Calculations on CaY in Pm-3m with MACE-MPA-0 (machine-learned potential) yield a Hill shear modulus of 13.68 GPa, a Young's modulus (Voigt–Reuss–Hill average) of 35.24 GPa, a stiffness matrix element C11 of 34.25 GPa, a stiffness matrix element C12 of 24.46 GPa, a stiffness matrix element C44 of 26.38 GPa and a Poisson's ratio (Hill) of 0.288.
With Stillinger-Weber (force field), we obtain for HgZnS2 in P63mc a Hill shear modulus of 28.09 GPa, a Young's modulus (Voigt–Reuss–Hill average) of 76.07 GPa, a stiffness matrix element C11 of 130.3 GPa, a stiffness matrix element C12 of 67.27 GPa, a stiffness matrix element C13 of 63.83 GPa and a stiffness matrix element C33 of 129.9 GPa.
Calculations on rubidium auride (RbAu) in Pm-3m (using the CsAu cell parameters) with PET-OMat-S (machine-learned potential) yield a Hill shear modulus of 4.66 GPa, a Young's modulus (Voigt–Reuss–Hill average) of 11.25 GPa, a stiffness matrix element C11 of 16.35 GPa, a stiffness matrix element C12 of 1.47 GPa, a stiffness matrix element C44 of 3.37 GPa and a Poisson's ratio (Hill) of 0.208.
Calculations on gallium arsenide (GaAs) in Pa-3 (using the InAs cell parameters) with r²SCAN yield a Hill shear modulus of 28.89 GPa, a Young's modulus (Voigt–Reuss–Hill average) of 58.15 GPa, a stiffness matrix element C11 of 55.13 GPa, a stiffness matrix element C12 of 1.89 GPa, a stiffness matrix element C44 of 30.51 GPa and a Poisson's ratio (Hill) of 0.006. Measurements on unstrained GaAs (F-43m) find a shear modulus of 46.6 GPa, a Young's modulus of 116 GPa and a Poisson's ratio of 0.23.
Calculations on Mn6SnGe in P4/mmm with SevenNet-l3i5 (machine-learned potential) (remark: not the ground state) yield a Hill shear modulus of 59.38 GPa, a Young's modulus (Voigt–Reuss–Hill average) of 149.2 GPa, a stiffness matrix element C11 of 188.6 GPa, a stiffness matrix element C12 of 35.45 GPa, a stiffness matrix element C13 of 78.94 GPa and a stiffness matrix element C33 of 156.3 GPa.
Calculations on TlLuTe2 in R-3m with PET-OMat-S (machine-learned potential) yield a Hill shear modulus of 18.45 GPa, a Young's modulus (Voigt–Reuss–Hill average) of 46.25 GPa, a stiffness matrix element C11 of 56.35 GPa, a stiffness matrix element C12 of 16.25 GPa, a stiffness matrix element C13 of 21.43 GPa and a stiffness matrix element C33 of 50.23 GPa.
Calculations on BaCd2P2 in P-3m1 with GGA-PBEsol yield a Hill shear modulus of 36.08 GPa, a Young's modulus (Voigt–Reuss–Hill average) of 89.95 GPa, a stiffness matrix element C11 of 113.8 GPa, a stiffness matrix element C12 of 33.96 GPa and a stiffness matrix element C13 of 34.03 GPa.
Calculations on ordered Ga0.5Al0.5P in P-4m2 with GGA-PBE yield a Hill shear modulus of 49.02 GPa, a Young's modulus (Voigt–Reuss–Hill average) of 122.0 GPa, a stiffness matrix element C11 of 153.9 GPa, a stiffness matrix element C12 of 28.25 GPa and a stiffness matrix element C13 of 56.64 GPa.
Calculations on cubic CsSnI3 in Pm-3m with PET-OMAD-S (machine-learned potential) yield a Hill shear modulus of 6.93 GPa, a Young's modulus (Voigt–Reuss–Hill average) of 17.80 GPa, a stiffness matrix element C11 of 40.52 GPa, a stiffness matrix element C12 of 0.38 GPa and a stiffness matrix element C44 of 2.74 GPa.
Calculations on In7As3Sb4 in Cm with PET-OMAD-S (machine-learned potential) yield a Hill shear modulus of 20.39 GPa, a Young's modulus (Voigt–Reuss–Hill average) of 53.12 GPa, a Poisson's ratio (Hill) of 0.303, a Vickers hardness HV from an empirical formula of 3.079 GPa, a longitudinal wave speed cL in a polycrystal of 3.566 km s⁻¹ and a transverse sound velocity vt of the polycrystalline aggregate of 1.897 km s⁻¹.
With SevenNet-0 (machine-learned potential), we obtain for ErCoMnSi2 in I-4m2 (remark: not the ground state) a Hill shear modulus of 51.87 GPa, a Young's modulus (Voigt–Reuss–Hill average) of 138.1 GPa, a stiffness matrix element C11 of 187.0 GPa, a stiffness matrix element C12 of 103.2 GPa, a stiffness matrix element C13 of 114.2 GPa and a stiffness matrix element C33 of 192.7 GPa.
With MACE-MPA-0 (machine-learned potential), we obtain for lithium calcium silicate (Li2CaSiO4) in P3121 a Hill shear modulus of 53.48 GPa, a Young's modulus (Voigt–Reuss–Hill average) of 131.6 GPa, a stiffness matrix element C11 of 136.5 GPa, a stiffness matrix element C12 of 38.61 GPa, a stiffness matrix element C13 of 49.81 GPa and a stiffness matrix element C33 of 196.9 GPa.
With PET-OMAD-S (machine-learned potential), we obtain for Ti2TaRu3 in Cmmm a Hill shear modulus of 91.41 GPa, a Young's modulus (Voigt–Reuss–Hill average) of 241.2 GPa, a Poisson's ratio (Hill) of 0.319, a longitudinal wave speed cL in a polycrystal of 5.600 km s⁻¹, a transverse sound velocity vt of the polycrystalline aggregate of 2.885 km s⁻¹ and an elastic-constant Debye temperature TD of 393.4 K.
Calculations on c-silicon with EDIP (force field) yield a Hill shear modulus of 64.36 GPa, a Young's modulus (Voigt–Reuss–Hill average) of 159.1 GPa, a stiffness matrix element C11 of 172.0 GPa, a stiffness matrix element C12 of 64.76 GPa, a stiffness matrix element C44 of 72.73 GPa and a Poisson's ratio (Hill) of 0.236. Experimentally, it has a shear modulus of 64.1 GPa, a Young's modulus of 179 GPa (diamond cubic, 298 K), a C11 of 165.7 GPa (single crystal, 293 K, ultrasonic), a C12 of 63.5 GPa (single crystal, fitted to measured unstressed surface wave velocities, acoustic microscopy SAW velocities), a C44 of 80 GPa (single crystal, 300 K) and a Poisson's ratio of 0.27 (single crystal, in (100) plane).
With PBE+D3(BJ), we obtain for AlBNAs in P-6m2 (remark: doubtful) a Hill shear modulus of 48.83 GPa, a Young's modulus (Voigt–Reuss–Hill average) of 121.6 GPa, a stiffness matrix element C11 of 411.4 GPa, a stiffness matrix element C12 of 148.9 GPa, a stiffness matrix element C13 of 2.42 GPa and a stiffness matrix element C33 of 32.63 GPa.
With MACE-MPA-0 (machine-learned potential), we obtain for Al3PAs2 in P3m1 a Hill shear modulus of 37.22 GPa, a Young's modulus (Voigt–Reuss–Hill average) of 97.82 GPa, a stiffness matrix element C11 of 145.9 GPa, a stiffness matrix element C12 of 62.93 GPa, a stiffness matrix element C13 of 53.89 GPa and a stiffness matrix element C33 of 155.6 GPa.
With MACE-MPA-0 (machine-learned potential), we obtain for CuFe in R-3m a Hill shear modulus of 49.37 GPa, a Young's modulus (Voigt–Reuss–Hill average) of 132.4 GPa, a stiffness matrix element C11 of 237.0 GPa, a stiffness matrix element C12 of 109.7 GPa, a stiffness matrix element C13 of 71.91 GPa and a stiffness matrix element C33 of 267.3 GPa.
With SevenNet-0 (machine-learned potential), we obtain for In2GaAlSb4 in Cm a Hill shear modulus of 13.20 GPa, a Young's modulus (Voigt–Reuss–Hill average) of 35.58 GPa, a Poisson's ratio (Hill) of 0.347, a Vickers hardness HV from an empirical formula of 1.994 GPa, a longitudinal wave speed cL in a polycrystal of 3.336 km s⁻¹ and a transverse sound velocity vt of the polycrystalline aggregate of 1.613 km s⁻¹.
With GGA-PBEsol, we obtain for Mg3SSe2 in I-4m2 a Hill shear modulus of 15.99 GPa, a Young's modulus (Voigt–Reuss–Hill average) of 43.45 GPa, a stiffness matrix element C11 of 78.67 GPa, a stiffness matrix element C12 of 30.43 GPa and a stiffness matrix element C13 of 45.48 GPa.
With GFN1-xTB (tight binding), we obtain for CSi5 in I-4m2 a Hill shear modulus of 57.91 GPa, a Young's modulus (Voigt–Reuss–Hill average) of 148.5 GPa, a stiffness matrix element C11 of 203.8 GPa, a stiffness matrix element C12 of 58.62 GPa, a stiffness matrix element C13 of 83.62 GPa and a stiffness matrix element C33 of 164.8 GPa.
Calculations on Sn2CGe in P3m1 with GGA-PBE yield a Hill shear modulus of 34.50 GPa, a Young's modulus (Voigt–Reuss–Hill average) of 87.35 GPa, a stiffness matrix element C11 of 104.1 GPa, a stiffness matrix element C12 of 42.83 GPa, a stiffness matrix element C13 of 31.50 GPa and a stiffness matrix element C33 of 142.6 GPa.
Calculations on CuTaO3 in R-3c with vdW-DF-C09 yield a Hill shear modulus of 71.20 GPa, a Young's modulus (Voigt–Reuss–Hill average) of 194.1 GPa, a highest phonon frequency at q = 0 for the cell used in the calculation of 843.9 cm⁻¹, a Poisson's ratio (Hill) of 0.363, a longitudinal wave speed cL in a polycrystal of 6.121 km s⁻¹ and a transverse sound velocity vt of the polycrystalline aggregate of 2.841 km s⁻¹.
With PET-OMat-S (machine-learned potential), we obtain for Zn3S2Se in P3m1 a Hill shear modulus of 31.51 GPa, a Young's modulus (Voigt–Reuss–Hill average) of 81.18 GPa, a stiffness matrix element C11 of 113.9 GPa, a stiffness matrix element C12 of 42.36 GPa, a stiffness matrix element C13 of 34.86 GPa and a stiffness matrix element C33 of 122.7 GPa.
With SevenNet-0 (machine-learned potential), we obtain for scandium aluminate (ScAlO3) in R3c a Hill shear modulus of 94.49 GPa, a Young's modulus (Voigt–Reuss–Hill average) of 242.1 GPa, a stiffness matrix element C11 of 352.6 GPa, a stiffness matrix element C12 of 160.7 GPa, a stiffness matrix element C13 of 106.5 GPa and a stiffness matrix element C33 of 247.4 GPa. Experimentally, ScAlO3 (perovskite, Pnma) has a shear modulus of 140 GPa (isotropic aggregate value).
Calculations on In2GaPSb2 in Imm2 with DFT-LDA (remark: doubtful) yield a Hill shear modulus of 27.63 GPa, a Young's modulus (Voigt–Reuss–Hill average) of 70.98 GPa, a Poisson's ratio (Hill) of 0.284, a Vickers hardness HV from an empirical formula of 4.172 GPa, a longitudinal wave speed cL in a polycrystal of 4.077 km s⁻¹ and a transverse sound velocity vt of the polycrystalline aggregate of 2.238 km s⁻¹.
Calculations on GaAl2Bi3 in P3m1 with PET-MAD-S 1.6 (machine-learned potential) yield a Hill shear modulus of 24.02 GPa, a Young's modulus (Voigt–Reuss–Hill average) of 60.95 GPa, a stiffness matrix element C11 of 82.00 GPa, a stiffness matrix element C12 of 27.76 GPa, a stiffness matrix element C13 of 22.14 GPa and a stiffness matrix element C33 of 87.05 GPa.
Calculations on h-scandium nitride in P63/mmc (wurtzite starting geometry) with GGA-PBEsol yield a Hill shear modulus of 70.82 GPa, a Young's modulus (Voigt–Reuss–Hill average) of 186.8 GPa, an E − E_rocksalt of 141.3 meV/atom and a Poisson's ratio (Hill) of 0.319.
Calculations on Mg2GeSiO6 in R3 with rigid-ion Morse (force field) yield a Hill shear modulus of 88.36 GPa, a Young's modulus (Voigt–Reuss–Hill average) of 230.1 GPa, a stiffness matrix element C11 of 382.3 GPa, a stiffness matrix element C12 of 158.7 GPa, a stiffness matrix element C13 of 88.77 GPa and a stiffness matrix element C33 of 327.3 GPa.
Calculations on greenockite (cadmium sulphide) with MACE-MPA-0 (machine-learned potential) yield a Hill shear modulus of 14.73 GPa, a Young's modulus (Voigt–Reuss–Hill average) of 40.32 GPa, a stiffness matrix element C11 of 70.66 GPa, a stiffness matrix element C12 of 44.94 GPa, a stiffness matrix element C13 of 35.31 GPa and a stiffness matrix element C33 of 87.71 GPa. As measured, it has a shear modulus of 15 GPa (hexagonal, polycrystal, 293 K), a Young's modulus of 45 GPa, a C11 of 85.6 GPa, a C12 of 54 GPa, a C13 of 46.38 GPa (hexagonal, single crystal) and a C33 of 93.6 GPa (hexagonal, single crystal, constant electric field).
Calculations on Sn2GeSeTe2 in P-3m1 with PET-OMAD-S (machine-learned potential) yield a Hill shear modulus of 24.32 GPa, a Young's modulus (Voigt–Reuss–Hill average) of 62.28 GPa, a stiffness matrix element C11 of 77.96 GPa, a stiffness matrix element C12 of 21.27 GPa, a stiffness matrix element C13 of 40.53 GPa and a stiffness matrix element C33 of 65.61 GPa.
Calculations on CuPdNiZn in F-43m with PET-OMat-S (machine-learned potential) yield a Hill shear modulus of 41.38 GPa, a Young's modulus (Voigt–Reuss–Hill average) of 113.8 GPa, a stiffness matrix element C11 of 167.9 GPa, a stiffness matrix element C12 of 144.6 GPa, a stiffness matrix element C44 of 89.54 GPa and a Poisson's ratio (Hill) of 0.376.
With MACE-MPA-0 (machine-learned potential), we obtain for FeCoB2 in Pmn21 a Hill shear modulus of 156.3 GPa and a Young's modulus (Voigt–Reuss–Hill average) of 390.8 GPa.